According to HISS, a (0001)-oriented surface of N3 Rh1 Sr3 [P6₃/m, #176] (13.1 Å film) (remark: doubtful) has a calculated band-gap energy of 0.38 eV. According to sX-LDA, the (11-20) surface of TlBr [P63/mmc] (11.2 Å film) has a calculated band-gap energy of 2.58 eV. In the lab, bulk TlBr (Pm-3m) shows a band gap of 2.8 eV. According to DFT-PBEsol, a (112̄0)-oriented surface of Cd1 Pb1 S3 Sn1 [P3m1, #156] (4.0 Å film) has a calculated band-gap energy of 1.78 eV. At the DFT-HSE06 level, a (010)-oriented surface of Co1 Si2 Zr2 [C2/m, #12] (3.8 Å film) shows a calculated band-gap energy of 0.00 eV. At the DFT-PBEsol level, the (110) surface of Y5Te [P4/mmm] (5.4 Å film) shows a calculated band-gap energy of 0.00 eV. At the DFT-HSE06 level, a (100)-oriented surface of Al2 As1 In3 P4 [C2, #5] (9.1 Å film) shows a calculated band-gap energy of 1.19 eV. According to DFT-HSE06, SrCaMgP2 [Cmc21] has a calculated band-gap energy of 1.85 eV. At the DFT-HSE06 level, a (112̄0)-oriented surface of Cd1 Hg1 S1 Se1 [P3m1, #156] (8.5 Å film) shows a calculated band-gap energy of 2.08 eV. At the PBE0 level, K3NaAu2As2 [Pm] shows a calculated band-gap energy of 1.95 eV. At the DFT-r2SCAN level, Cu1 Mg1 Ni1 Sc1 [F4̄3m, #216] shows a calculated band-gap energy of 0.00 eV. According to HISS, Ge1 La2 Ni3 [P6̄m2, #187] has a calculated band-gap energy of 0.00 eV. According to DFT-PBEsol, the (010) surface of Na6CdGe2 [C2/m] (7.8 Å film) has a calculated band-gap energy of 0.00 eV. At the HISS level, a (001)-oriented surface of Cu4 Y1 [I4/mmm, #139] (4.4 Å film) shows a calculated band-gap energy of 0.00 eV. At the DFT-r2SCAN level, the (110) surface of Fe4CoPd2Ni [P4mm] (7.5 Å film) shows a calculated band-gap energy of 0.00 eV. At the HISS level, Sc4AsPSb2 [P4/mmm] shows a calculated band-gap energy of 0.00 eV. At the HSEsol level, double perovskite NaBa₂O₆I shows a calculated band-gap energy of 4.67 eV. At the rev-vdW-DF2 level, a (001)-oriented surface of Au3 Ge2 Sn2 [C2/m, #12] (6.2 Å film) shows a calculated band-gap energy of 0.00 eV. According to DFT-PBEsol, Ba6 Bi1 Ga1 Sb1 [P6̄, #174] has a calculated band-gap energy of 0.00 eV. According to DFT-HSE06, a (100)-oriented surface of Br2 Ge1 I2 Rb2 [I4/mmm, #139] (13.6 Å film) has a calculated band-gap energy of 2.07 eV. At the HISS+SOC level, RbIO3 [Pmn21] shows a calculated band-gap energy of 4.59 eV. Experimentally, RbIO3 (R3m) has an optical gap of 4.0 eV (at an unstated temperature). At the DFT (LDA) level, a (010)-oriented surface of Ge1 Se1 Sn1 Te1 [R3m, #160] (8.3 Å film) shows a calculated band-gap energy of 0.57 eV. At the HSE12s level, BeZn2Se2Te [P3m1] shows a calculated band-gap energy of 2.45 eV. At the DFT (LDA) level, a (100)-oriented surface of Ag2 S1 Te1 [Cmc2₁, #36] (8.9 Å film) shows a calculated band-gap energy of 0.89 eV. At the DFT-HSE06 level, tungsten(III) oxide (W₂O₃) [R3̄c, #167] shows a calculated band-gap energy of 0.00 eV.